ordered MgSe₀.₇₅Te₀.₂₅ (P3m1), ε_[1-100] = -0.8%, uniaxial
functional: DFT (PBEsol)
strain energy E_s: 0.223 meV atom⁻¹
tension-positive uniaxial stress: -0.303 GPa

NbWReS₆, two-dimensional structure, uniaxial strain of +1% in the sheet plane, transverse to the shortest primitive vector, no Poisson relaxation
functional: HSE06@PBE
remark: doubtful: the step to a band edge, which was taken from another method's bands, may not hold here
computed bandgap energy: 1.81 eV

LiSbWO₆ (Imma)
functional: r2SCAN meta-GGA
remark: doubtful
CBM effective mass: 2.01 m_0

WNb₃ (P4/mmm)
functional: DFT (PBEsol)
frequency of the lowest Γ-point optical mode (negative values denote imaginary frequencies): 152.1 cm-1

SnWTe₄ (P-6m2), +1.5% (0001) biaxial strain
functional: DFT-LDA
mean density of states in a window of roughly ±0.2 eV centred on E_F: 0.381 states/eV per atom

RbLaHf₂S₆ (P4/mmm)
functional: DFT (PBE)
CBM effective mass: 0.25 m_0

MnCuAlSn (P4mm), under biaxial strain of +3.6% in the (001) plane, other dimensions fixed
functional: DFT (PBEsol)
mean nearest-neighbor separation: 2.680 angstrom
minimum first-shell coordination distance d_min of Al: 2.604 angstrom
distance from aluminum to the furthest atom in its first coordination sphere: 2.655 angstrom

B1 scandium mononitride
functional: DFT (PBE)
average volume per atom: 11.5 Å^3/atom
measured: volume 11.46 Å³/atom (diffraction)

NaCrO₂ (sodium chromium oxide) (C2/m)
functional: DFT-LDA
unit-cell parameter a: 4.939 angstrom
unit cell dimension b: 2.942 angstrom
lattice constant c: 5.507 angstrom
density: 4.674 g cm⁻³
mean nearest-neighbor separation: 2.051 angstrom
β (conventional cell): 108.2 degrees

Li₂MgSb (P4/mmm), using the Li₂MgBi cell parameters
functional: r2SCAN meta-GGA
mean density of states in a window of roughly ±0.2 eV centred on E_F: 0.192 states/eV per atom
mean magnitude of the group velocity on the Fermi surface: 8.653 10⁵ m/s

BiInTe₃, two-dimensional structure
functional: DFT-LDA
computed direct gap E_g,dir: 0.968 eV

InGaAl₄P₆ (C222)
functional: GW (G0W0 from PBE)
computed bandgap energy: 2.21 eV

HgCuAs (P4/nmm)
functional: r2SCAN meta-GGA
average volume per atom: 18.5 Å^3/atom

CdHg4Se5 (I-4m2)
functional: DFT (PBEsol)
average volume per atom: 29.5 Å^3/atom

cubic lead hafnium oxide
functional: LAK
remark: doubtful: it includes the strain energy of another functional's geometry
energy per atom referenced to the Imma structure: 25.79 meV atom⁻¹

spinel cadmium aluminum oxide
functional: MACE-MPA-0 (machine-learned potential)
remark: without LO-TO splitting
ω_max(Γ): 744 cm-1

A-type lanthanum(III) oxide, +1.5% (10-10) biaxial strain
functional: DFT (PBEsol)
lattice constant c: 6.127 angstrom
density: 6.698 g cm⁻³
mean nearest-neighbor separation: 2.406 angstrom
minimum first-shell coordination distance d_min of La: 2.348 angstrom
distance from lanthanum to the furthest atom in its first coordination sphere: 2.753 angstrom
strain along the (10-10) plane normal: -1.616 %
measured: unstrained La2O3 (P-3m1): density 6.51 g/cm³ (approximate); unstrained La2O3 (hexagonal, P-3m1): a = 3.938, c = 6.142 Å

TaSiC₂ (P3m1)
functional: DFT (PBE)
enthalpy of formation: -0.05 eV per atom

PbSiAs₂ (R3m), at 3 GPa
functional: r2SCAN+D3(BJ)
average volume per atom: 26.3 Å^3/atom

NbMo₂ReS₈ (P3m1), -1.5% (0001) biaxial strain
functional: rev-vdW-DF2
computed bandgap energy: 0.00 eV

NbNiAl₂ (I-4m2)
functional: r2SCAN meta-GGA
average volume per atom: 14.5 Å^3/atom

alpha-Sr₃P₂O₈ (R-3m), -0.8% (0001) biaxial strain
functional: DFT (PBE)
harmonic average of the effective mass of holes over crystal directions: 1.988 m_0
strain energy E_s: 1.040 meV atom⁻¹
average in-plane stress (tensile positive): -1.616 GPa

Al₆N₅P (P3m1), -2% (0001) biaxial strain
functional: PET-MAD-S 1.6 (machine-learned potential)
average volume per atom: 11.3 Å^3/atom

CsCl-type YZn
functional: DFT (PBEsol)
bulk modulus B: 67 GPa
measured: bulk modulus 64.2 GPa (single crystal, from single-crystal elastic constants)